{"compound": "Mg₂O₇V₂", "space_group": "P1̄", "method": "r2SCAN meta-GGA", "static dielectric constant": 12, "experimental value": "static permittivity = 10.5 (polycrystal, microwave dielectric measurement)"}
{"compound": "O₆SSb₂", "space_group": "C2/c", "system": "-2.25% biaxial strain in the (010) plane", "method": "r2SCAN meta-GGA", "volume [Å³ per atom]": 14}